Simulation summary

When the neutral Pd vacancy (10-fold site) in pašavaite (Pd3Pb2Te2) (28-site supercell) is calculated with r2SCAN+rVV10, the average DOS within approximately ±0.4 eV of the Fermi level is 0.310 states/eV per atom.
We ran PET-MAD-S 1.6 (machine-learned potential) on the (10-11) surface plane of MgAgCl3 (R-3, no. 148) (10.7 Å thick) and found that its surface energy is 0.3 J/m2.
When the neutral Si vacancy (site 1 of 2) in SnSiGe2 (C222, no. 21) (24-atom simulation cell, with respect to the elemental phases) is calculated with HSE06 (remark: doubtful: it includes the strain energy of another functional's geometry), the formation energy E_f is 3.0 eV.
We ran r2SCAN on the (110) surface plane of VIr2Zn (P4/mmm, no. 123) (7.9 Å thick) and found that its mean distance to the closest neighbouring atom is 2.542 Å, its vertical distance between the film's topmost and bottommost nuclei is 6.435 Å and its closest atom–atom distance is 2.448 Å.
We ran HSE06 on Ca4FeNi2C5 (C2/m, no. 12) (remark: not the ground state; doubtful: the cell isn't fully relaxed) and found that its E_f is -0.2 eV atom⁻¹.
When the (100) surface plane of Sc4GeO8 (C2/m, no. 12) (5.0 Å thick) is calculated with HSE06, the calculated minimum direct band gap is 4.469 eV.
We ran HSE06 on Bi substituting for Sc in zircon-type ScVO4 (I41/amd) (1 in 6) and found that its calculated largest energy gap near the Fermi level is 3.367 eV and its calculated E_gap (HOMO-LUMO) is 3.367 eV. Measurements on undoped ScVO4 (I41/amd) find an optical gap of 3.49 eV (77 K, lowest band of the luminescence excitation spectrum).
When the (010) surface of AgIn2Te3I (Cm) (4.4 Å film) is calculated with r2SCAN, the VBM depth below vacuum is 5.3 eV.
When Zr-site Hf in ZrIrIn5 (P4/mmm, no. 123) (site fraction 1/4) is calculated with r2SCAN-L (remark: doubtful: it includes the strain energy of another functional's geometry), the energy of substitution is 0.7 eV.
We ran r2SCAN on the (110) surface plane of La5Ag3 (P4/mmm, no. 123) (10.6 Å thick) and found that its average DOS within approximately ±0.2 eV of the Fermi level is 1.147 states/eV per atom.
When Rb2PdH4 (I4/mmm, no. 139) is calculated with SCAN, the conduction-band effective mass is 0.78 m_e.
When Ti6AuAs2 (P-62m, no. 189) is calculated with PBEsol (remark: without LO-TO splitting), the maximum zone-center phonon frequency (no LO-TO splitting) is 314 cm⁻¹.